Q: What does r2SCAN+D3(BJ) give for AuC6F5 in No. 63 (remark: doubtful)?
A: The hole effective mass (harmonic mean over directions) is 0.736 m0.

Task: estimate the TM result for HfTiNi2Si2 in No. 160 (under biaxial strain of -1.5% in the (0001) plane, other dimensions fixed).
Answer: hole effective mass (harmonic mean over directions) 0.906 m0, E(ε) − E(0) 10.14 meV atom⁻¹ and half-trace of the in-plane stress tensor (compression negative) -6.729 GPa

Q: What does r2SCAN50 give for MoTlOCl4 in No. 5 (+1% [001] uniaxial strain)?
A: The total magnetic moment per atom is 0.1 Bohr magnetons per atom.

Q: What does r2SCAN give for TiNbGe2Si2 in No. 5 (-1.6% [010] uniaxial strain)?
A: The maximum first-shell bond length around titanium is 3.287 Å and the average strain perpendicular to the loading direction is 0.175 %.

In the lab, ZnS (sphalerite, F-43m) shows a band gap of 3.6 eV (at Γ).
Q: What does HSE06 give for ZnS in P3m1?
A: The theoretical smallest valence-to-conduction band gap at the same k-point is 3.414 eV.

Task: estimate the r2SCAN result for K2InSbI6 in R3.
Answer: enthalpy of formation -1.1 eV atom⁻¹

Task: estimate the AM05 result for Au5Cu3 in No. 107.
Answer: theoretical band gap E_g 0.0 eV

Q: What does r2SCAN+rVV10 give for SbOBr in No. 129?
A: The effective mass of electrons is 0.36 m0.

Q: What does LDA give for Rh2Pd3Pt3 in No. 21?
A: The density of electronic states g(E) within roughly 0.2 eV on either side of the Fermi level is 1.947 states/eV per atom.

Task: estimate the HSE06 result for Ga5Al3N5As3 in No. 6.
Answer: theoretical band gap E_g 0.0 eV

When unstrained SiC (P3m1) is measured, the volume is 10.35 Å³/atom (diffraction).
Task: estimate the r2SCAN result for 15R-SiC (-1.6% [1-100] uniaxial strain).
Answer: V/N 10 Å3/atom

Q: What does r2SCAN+D3(BJ) give for TeAsI in C2?
A: The hole effective mass (harmonic mean over directions) is 0.594 m0 and the total energy with respect to the P21/m-ordered phase is 84.23 meV atom⁻¹.

Q: What does MACE-MPA-0 (machine-learned potential) give for Co9InSn2 in No. 164?
A: The enthalpy of formation is 0.1 eV atom⁻¹.

Q: What does r2SCAN give for Mg3Y3RhAgZn in No. 174 (remark: doubtful)?
A: The density of electronic states g(E) within roughly 0.2 eV on either side of the Fermi level is 0.742 states/eV per atom.

Experiment gives PtMn (P4/mmm) an ordered moment of 4.3 μB (tetragonal, for Mn, 290 K).
Task: estimate the OFR2 result for PtMn in No. 123.
Answer: maximum site-projected spin moment 3.723 μB

Task: estimate the MACE-MPA-0 (machine-learned potential) result for TaIrO4 in No. 31.
Answer: G_Hill 76.00 GPa, polycrystalline Young's modulus (Hill) 203.8 GPa, polycrystalline Poisson's ratio ν (Hill average) 0.341, longitudinal sound velocity v_l (polycrystalline) 5.501 km s⁻¹, transverse acoustic velocity v_T in polycrystalline form 2.705 km s⁻¹ and Θ_D (elastic) 398.9 K

Experimentally, unstrained PbWO4 (scheelite, I41/a) has a band gap of 3.9 eV.
Q: What does PBEsol give for stolzite (PbWO4) (+0.5% [001] uniaxial strain)?
A: The theoretical smallest valence-to-conduction band gap at the same k-point is 3.202 eV.

Task: estimate the MACE-MPA-0 (machine-learned potential) result for V5CrRu4 in No. 123.
Answer: lowest q = 0 optical phonon frequency ν_opt (minus sign if imaginary) 62.55 1/cm

Task: estimate the LDA result for NbWSe5 in No. 11 (biaxial ε_∥ = +0.8%, (100) plane).
Answer: density of electronic states g(E) within roughly 0.4 eV on either side of the Fermi level 0.215 states/eV per atom

Task: estimate the PBEsol result for Y3C2 in No. 166 (under 0.5 GPa pressure).
Answer: density of electronic states g(E) within roughly 0.2 eV on either side of the Fermi level 0.383 states/eV per atom

Task: estimate the r2SCAN result for Hf4PtGa in No. 97.
Answer: density of electronic states g(E) within roughly 0.2 eV on either side of the Fermi level 0.935 states/eV per atom

Q: What does MACE-MPA-0 (machine-learned potential) give for MgHgPb2As4 in No. 82 (lattice parameters set to MgHgSn2As4 values)?
A: The G_Hill is 5.52 GPa, the polycrystalline Young's modulus (Hill) is 16.05 GPa, the elastic stiffness c11 is 62.94 GPa, the elastic stiffness c12 is 54.23 GPa, the elastic stiffness c13 is 53.95 GPa and the elastic stiffness c33 is 64.71 GPa.

Task: estimate the r2SCAN result for LaPtSbO6 in No. 149 (biaxial ε_∥ = -0.8%, (10-10) plane).
Answer: V/N 14 Å3/atom

Q: What does r2SCAN give for LiHf2N3 in No. 164?
A: The theoretical smallest valence-to-conduction band gap at the same k-point is 3.130 eV.

Q: What does r2SCAN-L give for ordered TaW0.25Mo0.75 in No. 69?
A: The density of electronic states g(E) within roughly 0.4 eV on either side of the Fermi level is 0.811 states/eV per atom.

Q: What does r2SCAN give for Y4GeBiSe2 in No. 74 (under biaxial strain of -3% in the (001) plane, other dimensions fixed)?
A: The average nearest-neighbor distance is 2.864 Å, the shortest Y nearest-neighbour distance is 2.829 Å and the maximum first-shell bond length around yttrium is 3.096 Å.

Q: What does HSE06 give for Rb2LiCrI6 in No. 164?
A: The enthalpy of formation is -1.3 eV atom⁻¹.

Task: estimate the r2SCAN result for V7Cr6 in No. 166 (under biaxial strain of +4.5% in the (0001) plane, other dimensions fixed).
Answer: E(ε) − E(0) 73.23 meV atom⁻¹ and half-trace of the in-plane stress tensor (compression negative) 18.97 GPa

Task: estimate the MVS result for Ti3VCr2N2 in No. 164 (remark: doubtful).
Answer: total magnetic moment per atom 0.6 Bohr magnetons per atom

Q: What does PBEsol give for LiOsBi2O6 in R3 (remark: doubtful: the smearing may have much effect on the result)?
A: The maximum site-projected spin moment is 1.843 μB.

Task: estimate the r2SCAN+SOC result for Li6TaBiO8 in No. 42 (-1% [010] uniaxial strain) (remark: doubtful).
Answer: hole effective mass (harmonic mean over directions) 2.674 m0

Q: What does r2SCAN give for AlB4N5 in No. 119 (under biaxial strain of -1.5% in the (100) plane, other dimensions fixed)?
A: The effective mass of electrons is 0.49 m0.